Crystal	Space group	Case	measured	Theory	Remark	Result
monoclinic CaGeSiO₅	C2/c, no. 15	-	-	DFT (r2SCAN)	-	phonon contribution to the Helmholtz free energy (T = 50 K) 85 meV atom⁻¹; phonon contribution to the Helmholtz free energy (T = 100 K) 84 meV atom⁻¹; phonon contribution to the Helmholtz free energy (T = 200 K) 78 meV atom⁻¹; phonon contribution to the Helmholtz free energy (T = 298 K) 66 meV atom⁻¹; phonon contribution to the Helmholtz free energy (T = 600 K) -4 meV atom⁻¹; phonon contribution to the Helmholtz free energy (T = 1000 K) -149 meV atom⁻¹
naldrettite (Pd₂Sb)	-	holes	-	r²SCAN+SOC	The undoped crystal's own electrons and holes change the coefficient by 10 μV/K or more up to 10²¹ per cm³ at 300 K, up to 10²¹ at 600 K and up to 10²¹ at 900 K, and the second set's often at heavier doping and lower temperature too. Those values, of which some even have their sign reversed, hang on the overlap, and on giving electrons and holes the same relaxation time. HSE06 gives these bands no gap	thermopower at 600 K for a doping level of 1e+18 cm⁻³ 2 uV/K; thermopower at 600 K for a doping level of 1e+19 cm⁻³ 2 uV/K; thermopower at 600 K for a doping level of 1e+20 cm⁻³ 2 uV/K; thermopower at 600 K for a doping level of 1e+21 cm⁻³ 7 uV/K
orthorhombic Ca₂BN₂Cl	Pnma, no. 62	T = 600 K	-	DFT (r2SCAN)	-	κ_L along a in a single 100 nm grain 1.5 W/(m·K); single-grain lattice thermal conductivity κ_l (b axis, 100 nm grain) 2.6 W/(m·K); κ_L along c in a single 100 nm grain 1.4 W/(m·K)
CoInTeO6	P312	-	-	r²SCAN+U	-	static dielectric constant κ 10.7
monoclinic SrP₃	C2/m, no. 12	-	-	DFT (r2SCAN)	-	√⟨u²⟩ per Cartesian component for Sr at 298 K 0.107 angstrom; √⟨u²⟩ per Cartesian component for P at 298 K 0.097 angstrom
monoclinic Ca₂Cu₂HfS₅	C2/m, no. 12	-	-	DFT (r2SCAN)	-	mean vibrational wavenumber of the Ca sublattice 151 cm-1; mean vibrational wavenumber of the Cu sublattice 122 cm-1; mean vibrational wavenumber of the Hf sublattice 102 cm-1; mean vibrational wavenumber of the S sublattice 245 cm-1
In2Te3	Cc	-	-	r²SCAN+rVV10 and r²SCAN	signs depend on the cell's orientation	piezoelectric strain constant d11 2.2 pC/N; piezoelectric strain constant d12 0.1 pC/N; piezoelectric strain constant d13 0.3 pC/N; piezoelectric strain constant d15 15.2 pC/N; piezoelectric strain constant d24 13.7 pC/N; piezoelectric strain constant d26 0.6 pC/N
cubic Lu₃Al₅O₁₂ (LuAG)	Ia3̄d, no. 230	-	bulk modulus = 189 GPa (single crystal, from single-crystal elastic constants)	DFT (r2SCAN)	-	pressure dependence ∂ν_i/∂P of the highest-frequency vibration 4.7 cm-1/GPa; Grüneisen parameter γ_i of the highest-wavenumber mode 1.04; smallest Gruneisen parameter of phonon modes at 50 cm-1 and above 0.62; incompressibility 194 GPa
trigonal Ca₃Mg₂Cu₂Sb₄	P3̄m1, no. 164	T = 600 K	-	r²SCAN+rVV10	-	lattice thermal conductivity (κ_l) along [100] 1.8 W/(m·K); κ_L,b 1.8 W/(m·K); c-axis phonon thermal conductivity k_ph 0.86 W/(m·K)
orthorhombic TiOCl (titanium(III) oxychloride)	Pmmn, no. 59	-	-	r²SCAN+U+rVV10 and HSE06	-	frequency of the highest polar LO mode 781 cm-1
BaSrAgBi	F-43m	-	-	r²SCAN and r²SCAN+rVV10	-	frequency of the highest polar LO mode 109 cm-1
trigonal AgRuTeO₆	P3̄1c, no. 163	T = 300 K	-	DFT (r2SCAN)	-	median speed of heat-carrying phonons along the lowest-κ direction 1.2 km/s; median relaxation time τ of the heat carriers in the most thermally resistive direction 11 ps
rhombohedral Y₂PSe	R3̄m, no. 166	-	-	DFT (r2SCAN)	-	electron–phonon mass-enhancement parameter λ 0.28; percentage of the electron-phonon coupling constant λ from the three lowest branches 23 %; T_c 0.00 K; anisotropic superconducting transition temperature 0.00 K; γ (with electron-phonon mass enhancement) 4.1 mJ/(K² mol of formula units); electronic density of states N(E_F) for both spin directions 0.34 per eV per atom
C15 YNi₂	-	-	YNi2 (F-43m): Debye temperature = 295 K (polycrystal, calorimetric, Cp/T against T² below 4 K)	DFT (r2SCAN)	-	upper limit of the phonon spectrum 251 cm-1; phonon band center 160 cm-1; Debye temperature from the mean phonon frequency 308 K; largest frequency gap in the phonon band structure 0 cm-1; zero-point vibrational energy (ZPVE) 29.8 meV atom⁻¹; c_V(298 K) 0.344 J g⁻¹ K⁻¹
Ba2LaAsO6	Fm-3m	-	-	DFT (r2SCAN)	-	phonon contribution to the Helmholtz free energy (T = 50 K) 55 meV atom⁻¹; phonon contribution to the Helmholtz free energy (T = 100 K) 52 meV atom⁻¹; phonon contribution to the Helmholtz free energy (T = 200 K) 39 meV atom⁻¹; phonon contribution to the Helmholtz free energy (T = 298 K) 18 meV atom⁻¹; phonon contribution to the Helmholtz free energy (T = 600 K) -86 meV atom⁻¹; phonon contribution to the Helmholtz free energy (T = 1000 K) -281 meV atom⁻¹
trigonal In₂VTe₄	P3̄m1, no. 164	T = 300 K	-	r²SCAN+rVV10	-	cutoff frequency for 50% of the phonon heat transport in 100 nm grains 45 cm-1; cutoff frequency for 90% of the phonon heat transport in 100 nm grains 79 cm-1
cubic Rb₂NiF₆ (rubidium hexafluoronickelate(IV))	Fm3̄m, no. 225	electrons	-	HSE06+SOC	-	thermopower at 600 K for a doping level of 1e+18 cm⁻³ -798 uV/K; thermopower at 600 K for a doping level of 1e+19 cm⁻³ -599 uV/K; thermopower at 600 K for a doping level of 1e+20 cm⁻³ -401 uV/K; thermopower at 600 K for a doping level of 1e+21 cm⁻³ -204 uV/K
orthorhombic Ni₃V₂O₈ (nickel orthovanadate)	Cmce, no. 64	-	-	PBEsol+U	-	frequency of the highest polar LO mode 922 cm-1
monoclinic Sc₂Ti₄O₉	Cc, no. 9	-	-	r²SCAN+U	-	upper limit of the phonon spectrum 713 cm-1; highest longitudinal-optic mode frequency at the Brillouin zone centre 713 cm-1; phonon band center 367 cm-1; Debye temperature from the mean phonon frequency 704 K; largest frequency gap in the phonon band structure 0 cm-1; zero-point vibrational energy (ZPVE) 68.2 meV atom⁻¹
orthorhombic MnSiO₃ (manganese metasilicate)	Pbcn, no. 60	-	-	r²SCAN+U	-	calculated E_g^dir 3.21 eV
trigonal Cs₂SnAs₂O₆	P3̄m1, no. 164	-	-	DFT (r2SCAN)	-	298 K rms displacement ⟨u_c²⟩^(1/2) of oxygen atoms 0.135 angstrom; r.m.s. amplitude of thermal vibration of O transverse to the c-axis at T = 298 K 0.094 angstrom
monoclinic Sr₆NiRu₂O₁₂	C2/m, no. 12	-	-	r²SCAN+U	-	E_f -2.46 eV/atom
cubic PdAsS	P2₁3, no. 198	-	-	DFT (r2SCAN)	without LO-TO splitting	highest optical phonon frequency at Γ 333 cm-1
C15 PrNi₂	-	-	-	DFT (r2SCAN)	-	pressure dependence ∂ν_i/∂P of the highest-frequency vibration 6.0 cm-1/GPa; Grüneisen parameter γ_i of the highest-wavenumber mode 3.32; smallest Gruneisen parameter of phonon modes at 50 cm-1 and above 1.0; incompressibility 116 GPa
MgBe2As2	P-3m1	holes	-	HSE06+SOC	-	thermopower at 900 K for a doping level of 1e+18 cm⁻³ 477 uV/K; thermopower at 900 K for a doping level of 1e+19 cm⁻³ 391 uV/K; thermopower at 900 K for a doping level of 1e+20 cm⁻³ 217 uV/K; thermopower at 900 K for a doping level of 1e+21 cm⁻³ 92 uV/K
monoclinic K₃AcBi₂S₆	C2/m, no. 12	-	-	r²SCAN+rVV10	-	root mean square displacement (RMSD) of K along the crystallographic a axis at 298 K 0.135 angstrom; rms displacement of K along the b axis at 298 K 0.135 angstrom; 298 K rms displacement ⟨u_c²⟩^(1/2) of potassium atoms 0.122 angstrom; root mean square displacement (RMSD) of Bi along the crystallographic a axis at 298 K 0.109 angstrom; rms displacement of Bi along the b axis at 298 K 0.107 angstrom; 298 K rms displacement ⟨u_c²⟩^(1/2) of bismuth atoms 0.117 angstrom
Mg2FeRuO6	R3	at 300 K	-	r²SCAN+U	-	median MFP of heat-carrying phonons 55 nm; median group velocity of heat-carrying phonons 4.1 km/s; median τ of heat-carrying phonons 12 ps
CaFeAsF	P4/nmm	at 600 K	-	DFT (r2SCAN)	-	lattice thermal conductivity (κ_l) along [100] 4.0 W/(m·K); κ_L,b 4.0 W/(m·K); c-axis phonon thermal conductivity k_ph 1.8 W/(m·K)
rhombohedral Mg₂CrV₃O₈	R3̄, no. 148	T = 300 K	-	r²SCAN+U	-	lattice thermal conductivity (κ_l) along [100] 32 W/(m·K); κ_L,b 32 W/(m·K); c-axis phonon thermal conductivity k_ph 34 W/(m·K)
triclinic C₇H₁₄O₂Cl₂	P1, no. 1	-	-	r²SCAN and r²SCAN+rVV10	-	frequency of the highest polar LO mode 3441 cm-1
cubic RuSe₂ (ruthenium diselenide)	Pa3̄, no. 205	-	-	DFT (r2SCAN)	-	√⟨u²⟩ per Cartesian component for Ru at 0 K 0.030 angstrom; √⟨u²⟩ per Cartesian component for Se at 0 K 0.034 angstrom
rhombohedral ordered Cd₀.₈Zn₀.₂Se	R3m, no. 160	-	-	DFT (r2SCAN)	signs depend on the cell's orientation	frequency-doubling coefficient d33 43.4 pm/V; frequency-doubling coefficient d22 -24.3 pm/V; frequency-doubling coefficient d31 -15.5 pm/V